Calculated properties

compound & symmetry & system & observed & functional & remark & result \\
\hline
Ti4CrN5 & R-3m & - & - & r2SCAN meta-GGA & - & DOS near EF (about ±0.4 eV) 0.380 states/eV per atom; spin polarization near EF -7.55 %; maximum local spin moment 2.397 μ_B \\
CaPt₃B & No. 187 & neutral N interstitial defect, 30-atom supercell, referenced to the pure elements & - & mBEEF & doubtful: it includes the strain energy of another functional's geometry & E_form 1.89 eV \\
Cu2InMnSe4 & I-42m & Ga substituting for In, 1 in 4 & - & DFT (PBEsol) & - & DOS near EF (about ±0.4 eV) 0.332 states/eV per atom; spin polarization near EF 73.21 %; net magnetic moment of the simulation cell (spin only) 16 μ_B; maximum local spin moment 3.803 μ_B \\
CaBi₂O₆ & No. 162 & (112̄0) surface plane, t_film = 5.5 Å & - & r2SCAN meta-GGA & - & conduction band minimum below the vacuum level 6.28 eV \\
AlBiTaNbO₈ & No. 3 & - & - & mBJ & - & strong-absorption edge at α = 10 × 10⁴ cm⁻¹ 3.600 eV; 589 nm reflectivity 15.38 %; refractive index at 589 nm 2.290; Im(ñ) at 589 nm 0.000; refractive index at 193 nm 2.419; Im(ñ) at 193 nm 1.130 \\
Mg₂IrAl₃ & No. 194 & - & - & HSE06 hybrid DFT & - & DOS near EF (about ±0.4 eV) 0.324 states/eV per atom \\
MgCo₃Al₂ & - & (110)-cut slab, ~8 Å thick, outermost Al replaced by In & - & r2SCAN meta-GGA & doubtful & work function φ 3.76 eV \\
ZrTa2C & Cmmm & (100) surface, 9.6 Å film & - & PBEsol+SOC & - & DOS near EF (about ±0.2 eV) 0.778 states/eV per atom \\
Ta4Ru3Al & P4/mmm & (110) surface, 4.2 Å film & - & HSE06 hybrid DFT & doubtful: it includes the strain energy of another functional's geometry & surface energy per unit area 2.32 J/m² \\
Pd₄Cu₃In₂ & No. 12 & (001) surface plane, t_film = 15.9 Å & - & OFR2 & doubtful: it includes the strain energy of another functional's geometry & surface energy per unit area 1.50 J/m² \\
hafnium triselenide & No. 11 & Co incorporated on the Se sublattice (site 1 of 3), sublattice concentration 1/24 & - & r2SCAN meta-GGA & doubtful: the moment doesn't fit the electron count, so bands are partly filled on this k-mesh & net magnetic moment of the simulation cell (spin only) 2 μ_B; maximum local spin moment 1.867 μ_B \\
Cr₃MnGa₂ & No. 99 & Al incorporated on the Ga sublattice (next to 6 Cr, 4 Ga and 4 Mn), sublattice concentration 1/8 & - & HSE06 hybrid DFT & doubtful: it includes the strain energy of another functional's geometry & substitutional energy -0.46 eV \\
niobium metal & - & (001)-cut slab, ~14 Å thick, outermost Nb replaced by Ti & - & HSE06 hybrid DFT & - & theoretical energy band gap 0.00 eV \\
ScNi₇ & No. 187 & - & - & DFT (PBEsol) & - & DOS near EF (about ±0.4 eV) 1.335 states/eV per atom; spin polarization near EF -39.52 %; maximum local spin moment 0.455 μ_B \\
GeBi4Te7 & P-3m1 & S substituting for Te (site 2 of 4), 1 in 21 & undoped GeBi4Te7 (P-3m1): band gap = 0.21 eV (powder, temperature dependence of resistivity in the intrinsic region) & r2SCAN+rVV10 & - & theoretical width of the largest electronic gap close to EF 0.728 eV; theoretical energy gap between occupied and unoccupied states 0.728 eV \\
CrCo₃ & - & (0001)-cut slab, ~8 Å thick, outermost Co replaced by Ni & - & DFT (PBEsol) & doubtful & magnetization M 0.33 μB per atom \\
Ni6Cu3Sn2Sb & P-3m1 & (10-10) surface, 10.8 Å film & - & DFT (PBEsol) & - & DOS near EF (about ±0.2 eV) 0.643 states/eV per atom \\
LaAgOSe & No. 129 & neutral La vacancy, 32-atom supercell, referenced to the pure elements & - & DFT (PBEsol) & - & E_form 9.66 eV \\
SrBi2O6 & P-31m & - & volume = 15.77 Å³/atom (diffraction) & SevenNet-l3i5 (machine-learned potential) & - & atomic volume 16.7 Å3/atom \\
MgScZr₂ & No. 25 & (110) surface plane, t_film = 10.3 Å & - & HSE06 hybrid DFT & - & theoretical energy band gap 0.00 eV \\
Na2PbCdCl6 & R3 & neutral Pb-on-Na antisite (site 2 of 2), 30-atom cell, from the pure elements & - & HSE06 hybrid DFT & doubtful: it includes the strain energy of another functional's geometry & E_form 3.83 eV \\
SrIrO₄ & No. 15 & - & - & r2SCAN meta-GGA & doubtful & mean nearest-neighbor separation 1.996 Å; average distance between Ir and its 6 nearest neighbours 1.933 Å \\
Sc2Au2Zn3 & - & (100) film, about 9 Å thick (on the ordered crystal's own axes), with Cu for the outermost Au & - & HSE06 hybrid DFT & - & theoretical energy band gap 0.00 eV \\
RhAsS & No. 29 & (010) surface plane, t_film = 5.8 Å & - & HISS & doubtful: it includes the strain energy of another functional's geometry & surface energy per unit area 1.57 J/m² \\
Pb3SnO6 & R-3 & - & - & HSE06 hybrid DFT & - & theoretical width of the largest electronic gap close to EF 1.678 eV; theoretical energy gap between occupied and unoccupied states 1.678 eV \\
Mg₂Au₃Bi & No. 123 & (110) surface plane, t_film = 9.4 Å & - & HSE06 hybrid DFT & doubtful & DOS near EF (about ±0.2 eV) 0.260 states/eV per atom \\
TiCoSi & No. 157 & - & - & r2SCAN meta-GGA & - & DOS near EF (about ±0.4 eV) 0.625 states/eV per atom \\
In₃Ga₂P₃Sb₂ & No. 8 & (010) surface plane, t_film = 6.3 Å & - & HISS & - & theoretical energy band gap 1.08 eV \\
ScFeAl₅ & No. 123 & neutral Al vacancy (11-fold site), supercell of 28 atoms & - & v2-sregTM & doubtful: the average over energy may be far from the value at the Fermi level itself, and can even change the other way & DOS near EF (about ±0.4 eV) 0.485 states/eV per atom \\
CaHgSn & P63mc & (10-10) surface, 12.5 Å film & - & DFT (PBEsol) & doubtful & work function φ 4.21 eV \\
Cd3SbBr3 & Pm-3m & - & - & SevenNet-0 (machine-learned potential) & - & isotropic shear modulus μ (Hill approximation) 16.13 GPa; Young's modulus E in the Hill approximation 43.04 GPa; elastic modulus C11 79.65 GPa; elastic modulus C12 24.89 GPa; elastic modulus C44 11.16 GPa; largest normal-mode wavenumber at the simulation cell's Brillouin-zone center 124.9 1/cm \\
TaAsTe & No. 71 & (100) surface plane, t_film = 5.4 Å & - & HSE06 hybrid DFT & - & DOS near EF (about ±0.2 eV) 0.378 states/eV per atom \\